At the r2SCAN meta-GGA level, CdSeO4 (space group F-43m) (at 1.5 GPa) shows a volume per atom of 27 Å³ per atom.

At the MACE-MPA-0 (machine-learned potential) level, SnGeO₄ (space group Cmmm, No. 65) ((001) plane strained biaxially by +0.75%) shows a volume per atom of 11 Å³ per atom.

At the DFT (PBEsol) level, Sn₂HfGeSi₂N₈ (space group Cm, No. 8) shows a volume per atom of 11 Å³ per atom.

At the rev-vdW-DF2 level, ZrTaC2 (space group R-3m) (+2.4% uniaxial strain along [0001]) shows a volume per atom of 12 Å³ per atom.

According to SevenNet-l3i5 (machine-learned potential), HfTiN2 (space group Pmmn) has a volume per atom of 11 Å³ per atom.

At the optB88-vdW level, TaW2MoSe8 (space group Pmm2) shows a volume per atom of 22 Å³ per atom.

According to DFT (PBEsol), CaPd5 (space group P6/mmm) (-0.8% biaxial strain in the (0001) plane) has a volume per atom of 17 Å³ per atom. In experiments on unstrained CaPd5 (P6/mmm), the volume is 16.15 Å³/atom (diffraction).

According to r2SCAN meta-GGA, In₃GaSe₄ (space group Cmmm, No. 65) (-1.5% [001] uniaxial strain) has a volume per atom of 24 Å³ per atom.

At the PBE+U level, FeSnP₂O₈ (space group P2₁/m, No. 11) shows a volume per atom of 13 Å³ per atom.

At the SevenNet-0 (machine-learned potential) level, InTe (space group Fm-3m) (+0.5% biaxial strain in the (001) plane) shows a volume per atom of 32 Å³ per atom. In the lab, unstrained InTe (Fm-3m) shows a volume of 29.22 Å³/atom (diffraction).

According to PET-OMAD-S (machine-learned potential), TaW₄GeSi₉ (space group I4mm, No. 107) has a volume per atom of 14 Å³ per atom.

At the r2SCAN meta-GGA level, LaZn₂ (space group Imma, No. 74) shows a volume per atom of 22 Å³ per atom. Experiment gives it a volume of 23.00 Å³/atom (diffraction).

At the DFT (PBE) level, rock salt HfC shows a volume per atom of 13 Å³ per atom.

At the rev-vdW-DF2 level, Si₃CSn₂ (space group P3m1, No. 156) ((0001) plane strained biaxially by +3%) shows a volume per atom of 22 Å³ per atom.

At the GFN1-xTB (tight binding) level, Sn₃Ge₄Si₃ (space group Cm, No. 8) ((100) plane strained biaxially by -1.6%) shows a volume per atom of 25 Å³ per atom.

At the DFT-LDA level, ZrTiSi₂ (space group Pmmm, No. 47) shows a volume per atom of 15 Å³ per atom.

At the DFT (PBEsol) level, Ca₂NbSnO₆ (space group I4/m, No. 87) (at 2.5 GPa) shows a volume per atom of 12 Å³ per atom.

At the DFT (PBE) level, La₂YLuO₆ (space group Pm, No. 6) (-1% [001] uniaxial strain) shows a volume per atom of 15 Å³ per atom.

At the LAK level, Pb₂SSe (space group R-3m, No. 166) (at 3 GPa) shows a volume per atom of 28 Å³ per atom.

At the SevenNet-l3i5 (machine-learned potential) level, L12 Pt₃In (space group Pm-3m, No. 221) ((111) plane strained biaxially by -0.8%) shows a volume per atom of 17 Å³ per atom. In experiments on unstrained Pt3In (Pm-3m), the volume is 15.86 Å³/atom (diffraction).

According to DFT (PBE), C₇Si (space group P3m1, No. 156) has a volume per atom of 7 Å³ per atom.

According to r2SCAN meta-GGA, SnSi4Ge5 (space group Imm2) (-1% biaxial strain in the (001) plane) has a volume per atom of 22 Å³ per atom.

At the DFT (PBE) level, ZnGeN₂ (space group R3m, No. 160) (+1% [0001] uniaxial strain) shows a volume per atom of 12 Å³ per atom. Experiment gives unstrained ZnGeN2 (Pna21) a volume of 11.40 Å³/atom (diffraction).

At the DFT (PBEsol) level, Ta₂NbC₃ (space group I4/mmm, No. 139) shows a volume per atom of 11 Å³ per atom.

At the DFT-LDA level, monoclinic InSe (space group C2/m) shows a volume per atom of 25 Å³ per atom.

At the DFT (PBEsol) level, TiTaNbC₃ (space group P-3m1, No. 164) (at 4 GPa) shows a volume per atom of 11 Å³ per atom.

According to DFT (PBEsol), Mg₄TeSSe₂ (space group Pm, No. 6) has a volume per atom of 27 Å³ per atom.

At the SevenNet-l3i5 (machine-learned potential) level, MgAl₂O₄ (space group I4/mmm, No. 139) shows a volume per atom of 10 Å³ per atom. Experimentally, MgAl2O4 (Fd-3m) has a volume of 9.45 Å³/atom (diffraction).

According to DFT (PBE), CaFeO2 (space group P4/mmm) has a volume per atom of 12 Å³ per atom. Experimentally, CaFeO2 (P4/mmm) has a volume of 12.69 Å³/atom (diffraction).

At the r2SCAN meta-GGA level, ScGe₂TaO₆ (space group Fm-3m, No. 225) (at 1.5 GPa) shows a volume per atom of 13 Å³ per atom.

According to WC, wurtzite HgSe (space group P6₃mc, No. 186) has a volume per atom of 29 Å³ per atom. Experiment gives HgSe (F-43m) a volume of 28.07 Å³/atom (diffraction).

According to r2SCAN meta-GGA, Th2BiN2 (space group I4/mmm) (at 4 GPa) has a volume per atom of 22 Å³ per atom. Experiment gives Th2BiN2 (I4/mmm) at ambient pressure a volume of 22.62 Å³/atom (diffraction).